Simulation summary

Task: estimate the r2SCAN+U result for Ca₄O₅Ti (I4̄, #82).
Answer: formation energy -3.1 eV per atom

Q: What does r2SCAN meta-GGA give for the (320) surface of SrMnO2 (Pna21)?
A: The surface energy γ is 0.8 J m⁻².

Q: What does r2SCAN meta-GGA give for Th4Pt4CdBi (P4/m)?
A: The bulk modulus is 119 GPa.

Q: What does r2SCAN meta-GGA give for a (011) slab of B₂Be₁₅C₆Si (Imm2, #44)?
A: The surface energy γ is 1.5 J m⁻².

Task: estimate the r2SCAN meta-GGA result for LaMgN₃Ni (C2/m, #12).
Answer: formation energy -0.6 eV per atom

Q: What does r2SCAN+rVV10 give for LaOPPt (C2/m, #12)?
A: The atomic volume is 17 Å^3/atom.

Q: What does r2SCAN meta-GGA give for HoNiPb₂ (Cmcm, #63) (nonmagnetic calculation)?
A: The formation energy is -0.2 eV per atom.

Task: estimate the r2SCAN meta-GGA result for Ga2TiO2 (Pmma).
Answer: formation energy -1.9 eV per atom

Task: estimate the r2SCAN meta-GGA result for H₆IrK₂Li (Fm3̄m, #225).
Answer: calculated density 3.93 g cm⁻³, energy above the convex hull of competing phases 78 meV/atom and cohesive energy (E_coh) 2.89 eV per atom

Q: What does r2SCAN meta-GGA give for BW₃ (R3̄c, #167)?
A: The computed energy band gap is 0.0 eV.

Task: estimate the r2SCAN+rVV10 result for dimanganese arsenide (P4/nmm, #129).
Answer: formation energy -0.4 eV per atom

Q: What does r2SCAN meta-GGA give for HfGe (Cmcm) (no spin)?
A: The calculated density is 11.51 g cm⁻³, the cohesive energy (E_coh) is 5.79 eV per atom and the density of states at the Fermi level is 0.30 per eV per atom.

Task: estimate the r2SCAN+rVV10 result for NaCdBi (P4/nmm).
Answer: atomic volume 28 Å^3/atom

Q: What does HSEsol give for hexagonal-diamond germanium (P6₃/mmc, #194)?
A: The formation energy is 0.0 eV per atom.

Q: What does r2SCAN+DMFT at 600 K with a fixed double counting give for C₅Co₅NaY₄ (P4₂/m, #84) (double counting: fixed, bands: r2scan, kelvin: 600)?
A: The magnetic-ion character at the poorer band edge in DMFT, set to 0 if gapless or if a wide band determines the gap is 0.00 %.

Q: What does r2SCAN+U give for Cr₂FeNaO₈ (C2/m, #12)?
A: The formation energy is -1.8 eV per atom.

Task: estimate the r2SCAN+DMFT at 600 K with J = 0.5 eV and a fixed double counting result for CoSe₄Ti₂ (C2/m, #12) (j: 0.5, double counting: fixed, bands: r2scan, kelvin: 600).
Answer: magnetic-ion character at the poorer band edge in DMFT, set to 0 if gapless or if a wide band determines the gap 0.00 %

Task: estimate the the learned potential PET-MAD, at its own relaxed structure and not DFT's result for PtSnTa (F4̄3m, #216).
Answer: MLIP-relaxed volume 20.28 Å^3/atom, E_f (MLIP energies, MLIP-relaxed geometries) -0.394 eV per atom and formation energy with respect to competing phases, with relaxations and energies from the same ML interatomic potential 115 meV/atom

Q: What does r2SCAN meta-GGA give for Sr2Mg3S5 (Pmn21)?
A: The calculated density is 2.74 g cm⁻³, the energy above the convex hull of competing phases is 46 meV/atom and the cohesive energy (E_coh) is 4.30 eV per atom.

Q: What does r2SCAN+rVV10 give for CrCu₄Se₅ (R3m, #160)?
A: The formation energy is -0.3 eV per atom.

Task: estimate the LAK result for BeSiP2 (I-42d).
Answer: calculated density 2.43 g cm⁻³ and energy above the convex hull of competing phases -147 meV/atom

Task: estimate the r2SCAN+DMFT at 600 K with a fixed double counting result for Pd3Te2 (Cmcm).
Answer: magnetic-ion character at the poorer band edge in DMFT, set to 0 if gapless or if a wide band determines the gap 0.00 %

Q: What does r2SCAN meta-GGA give for GeO₃Zn₂ (P2₁/c, #14)?
A: The calculated density is 5.10 g cm⁻³, the energy above the convex hull of competing phases is 50 meV/atom and the cohesive energy (E_coh) is 4.08 eV per atom.

Task: estimate the PBEsol+DMFT at 600 K with a fixed double counting result for Co₉MnSi₂Tm₅Zr (P3m1, #156) (double counting: fixed, bands: pbesol, kelvin: 600) (remark: 4f levels left out).
Answer: magnetic-ion character at the poorer band edge in DMFT, set to 0 if gapless or if a wide band determines the gap 0.00 %

Task: estimate the r2SCAN meta-GGA result for HfCuAg2 (P4).
Answer: largest atom-resolved magnetic moment 0.14 Bohr magnetons, volume magnetization μ0M 0.01 T, magnitude of the spin polarization at the Fermi level 1 % and energy advantage of parallel spin alignment over the best alternative arrangement 15 meV per magnetic atom

Q: What does r2SCAN meta-GGA give for Mn₃Sc₂Si (C2, #5)?
A: The formation energy is -0.4 eV per atom.

Task: estimate the r2SCAN meta-GGA result for V11As12 (R-3).
Answer: formation energy -0.6 eV per atom

Task: estimate the r2SCAN+U result for Fe₂O₇Ti₂ (Cc, #9).
Answer: magnetic moment 0.0 μB/atom

Task: estimate the r2SCAN+rVV10 result for Bi₂Cu₄O (P1, #1).
Answer: atomic volume 17 Å^3/atom

Q: What does r2SCAN meta-GGA give for MgO₂Zn (P3m1, #156)?
A: The computed smallest direct gap is 2.31 eV.
Experiment gives MgO2Zn (alloy, P63mc) a band gap of 4.5 eV (film).

Task: estimate the r2SCAN+rVV10 result for W3O3I5 (P21/c) (no spin).
Answer: calculated density 6.66 g cm⁻³ and cohesive energy (E_coh) 4.65 eV per atom

Task: estimate the HSE06 hybrid DFT result for BaFe2O4 (Cmc21).
Answer: computed smallest direct gap 4.69 eV, calculated density 4.76 g cm⁻³ and energy above the convex hull of competing phases -46 meV/atom
Experiment gives it a density of 4.806 g/cm³ (orthorhombic, X-ray density, XRD Rietveld refinement).